First-principles data

orthorhombic LaCoC2 [Amm2, orthorhombic] | LDA | ΔEf -0.31 eV/atom
cubic Cs2SrCdCl6 [Fm-3m, cubic] | PBEsol+D3(BJ) | ΔEf -2.04 eV/atom
CsRbMg3SiAs4 [P2], +1.5% shear strain between [010] and [100] | PBEsol (remark: without LO-TO splitting) | highest Γ-point phonon frequency 371 cm-1
LiCa2PO [P4/mmm] | HSE06 | calculated min. direct gap 1.251 eV
tetragonal CaZn4S5 [I-4m2, tetragonal] | r2SCAN | calculated min. direct gap 2.563 eV
tetragonal YZnAsO [P4/nmm, tetragonal], fixed YZnPO cell | GW (G0W0@HSE06) | calculated min. direct gap 1.962 eV; vs experimental value: unstrained YZnAsO (P4/nmm): band gap = 1.9 eV (optical)
cubic Fe2NiPb [F-43m, cubic] | r²SCAN+rVV10 | average volume per atom 14.1 A^3/atom
tetragonal YSc2Au3 [P4/mmm, tetragonal] | r2SCAN | ρ × λ parallel to the c axis 21.69 10⁻¹⁶ Ω m²
trigonal VWCN [P3m1, trigonal], +1.6% uniaxial strain parallel to [11-20] | r²SCAN+SOC | density of states within about 0.2 eV of the Fermi energy 0.181 states/eV per atom | ⟨vF⟩ 2.706 10⁵ m/s | energy relative to the unstrained structure 4.441 meV atom⁻¹ | σ_uniaxial (tensile > 0) 9.201 GPa
tetragonal Sr2CuO2Se [P4/mmm, tetragonal] | SevenNet-0 (machine-learned potential) | maximum zone-centre vibrational frequency of the computational cell 509.3 cm-1
trigonal HfTi2GeC4 [P3m1, trigonal] | r²SCAN50 | calculated energy band gap 3.88 eV
rhombohedral MoS2 [R-3m, rhombohedral] | r²SCAN+rVV10 | calculated energy band gap 0.00 eV
tetragonal WZnAl2 [I-4m2, tetragonal], 10 GPa | PBEsol | minimum optical phonon frequency ω_min at the Γ point (imaginary modes negative) 150.9 cm-1
wurtz-stannite MgCu2SiS4, (010) biaxial strain, ε = -3.6% | LDA | average volume per atom 17.3 A^3/atom; vs experimental value: unstrained MgCu2SiS4 (Pmn21): volume = 18.83 Å³/atom (293 K, diffraction)
trigonal KMgRhCl6 [P312, trigonal], fixed RbMgRhCl6 cell | r2SCAN | ε(0) 5.9
rhombohedral KIrSe2 [R-3m, rhombohedral] | PBEsol | electron effective mass 0.30 m_e
tetragonal HfZr2Pd [P4/mmm, tetragonal] | HSE06 | density of states within about 0.2 eV of the Fermi energy 0.762 states/eV per atom | VRH shear modulus G 46.54 GPa | Young's modulus (Voigt–Reuss–Hill average) 123.7 GPa | C11 200.5 GPa | C12 66.35 GPa | C13 107.6 GPa
Zr2CS MAX phase, (10-10) biaxial strain, ε = -1.5% | HSE06 | calculated energy band gap 0.00 eV; vs experimental value: unstrained Zr2CS (211 MAX phase, hexagonal, P63/mmc): band gap = 0 eV (metallic, no gap)
trigonal In2GaPSb2 [P3m1, trigonal] | r2SCAN | ΔEf -0.24 eV/atom
rhombohedral MgCd3Pd6Si2 [R3m, rhombohedral] | PBEsol | density of states within about 0.4 eV of the Fermi energy 0.282 states/eV per atom | VRH shear modulus G 56.94 GPa | Young's modulus (Voigt–Reuss–Hill average) 151.0 GPa | maximum zone-centre vibrational frequency of the computational cell 423.3 cm-1 | Poisson's ratio (Voigt–Reuss–Hill average) 0.326 | longitudinal sound velocity vl (polycrystalline) 4.911 km s⁻¹
GaAsO4 [I-4] | PBEsol | C33 39.20 GPa | C44 15.52 GPa | Poisson's ratio (Voigt–Reuss–Hill average) 0.260 | longitudinal sound velocity vl (polycrystalline) 3.464 km s⁻¹ | transverse acoustic velocity vT in polycrystalline form 1.973 km s⁻¹ | elastic-constant Debye temperature TD 258.1 K
monoclinic Zr2PbGeS6Se2 [Cm, monoclinic], 3 GPa | rVV10 (remark: without LO-TO splitting) | highest Γ-point phonon frequency 494 cm-1
tetragonal Cs2MoOF5 [I4mm, tetragonal] | WC | average volume per atom 20.0 A^3/atom
AgCu2SbTe4 [I-42m], at 4 GPa | r²SCAN+SOC | calculated energy band gap 0.00 eV